Computed values

1. orthorhombic Ta2O5 (Cmmm), -2.4% biaxial strain in the (001) plane: DFT-PBEsol cell length a 3.753 angstrom, b-axis length 12.71 angstrom, length of lattice vector c 3.876 angstrom, crystallographic density Dx 7.941 g/cc, ⟨dNN⟩ 1.905 angstrom, minimum first-shell distance around Ta 1.861 angstrom; vs experiment: unstrained Ta2O5 (rhombic): density 8.2 g/cm³
2. tetragonal WRbN2F (P4/mmm): DFT-r2SCAN cell length a 3.960 angstrom, length of lattice vector c 4.383 angstrom, crystallographic density Dx 7.645 g/cc, ⟨dNN⟩ 2.186 angstrom
3. orthorhombic SnHfO4 (Cmmm): DFT-PBE cell length a 6.847 angstrom, b-axis length 6.897 angstrom, length of lattice vector c 3.223 angstrom, crystallographic density Dx 7.882 g/cc, ⟨dNN⟩ 2.093 angstrom
4. monoclinic GaIn4Sb5 (Cm), -1.2% biaxial strain in the (001) plane: DFT-PBE cell length a 15.17 angstrom, b-axis length 4.591 angstrom, length of lattice vector c 11.36 angstrom, crystallographic density Dx 5.450 g/cc, ⟨dNN⟩ 2.788 angstrom, minimum first-shell distance around In 2.842 angstrom
5. orthorhombic Mo2W5 (Fmmm), +2.25% biaxial strain in the (100) plane: DFT-PBE cell length a 3.131 angstrom, b-axis length 4.592 angstrom, length of lattice vector c 32.20 angstrom, crystallographic density Dx 15.94 g/cc, ⟨dNN⟩ 2.777 angstrom, minimum first-shell distance around W 2.777 angstrom
6. cubic Rh3YC (Pm-3m): DFT-PBEsol cell length a 4.122 angstrom, crystallographic density Dx 9.715 g/cc, ⟨dNN⟩ 2.232 angstrom, minimum first-shell distance around Rh 2.061 angstrom, longest Rh–neighbour distance in the first coordination sphere 2.061 angstrom; vs experiment: a = 4.126 Å (powder)
7. cubic Ti2CdEuO6 (Fm-3m), at 12 GPa: DFT-PBEsol cell length a 7.585 angstrom, crystallographic density Dx 6.943 g/cc, ⟨dNN⟩ 2.053 angstrom, avg. NN distance at the Cd site (12 neighbors) 2.682 angstrom
8. rhombohedral Cd2AsCl (R3m), +0.8% biaxial strain in the (0001) plane: DFT-PBEsol cell length a 4.438 angstrom, length of lattice vector c 20.26 angstrom, crystallographic density Dx 4.830 g/cc, ⟨dNN⟩ 2.602 angstrom, minimum first-shell distance around As 2.531 angstrom, longest As–neighbour distance in the first coordination sphere 2.570 angstrom
9. InGa2AlSb4 (Cm), at 1.5 GPa: DFT-PBEsol cell length a 14.46 angstrom, b-axis length 4.358 angstrom, length of lattice vector c 7.538 angstrom, crystallographic density Dx 5.455 g/cc, ⟨dNN⟩ 2.642 angstrom, minimum first-shell distance around In 2.751 angstrom
10. hexagonal YAlO3 (P63/mmc): DFT-PBE cell length a 3.476 angstrom, length of lattice vector c 11.47 angstrom, crystallographic density Dx 4.536 g/cc, ⟨dNN⟩ 1.946 angstrom, minimum first-shell distance around O 1.820 angstrom, longest O–neighbour distance in the first coordination sphere 2.007 angstrom; vs experiment: a = 3.68, c = 10.52 Å ((1,0)-type); YAlO3 (Pnma): density 5.37 g/cm³ (298 K, Ce-activated)
11. monoclinic Ta2ScAlO8 (P2), at 8 GPa: DFT-PBEsol cell length a 4.612 angstrom, b-axis length 5.502 angstrom, length of lattice vector c 4.935 angstrom, crystallographic density Dx 7.451 g/cc, ⟨dNN⟩ 1.910 angstrom, minimum first-shell distance around Al 1.885 angstrom
12. orthorhombic In3AsSb2 (Imm2): DFT-PBE cell length a 4.598 angstrom, b-axis length 13.77 angstrom, length of lattice vector c 6.465 angstrom, crystallographic density Dx 5.379 g/cc, ⟨dNN⟩ 2.749 angstrom, minimum first-shell distance around In 2.684 angstrom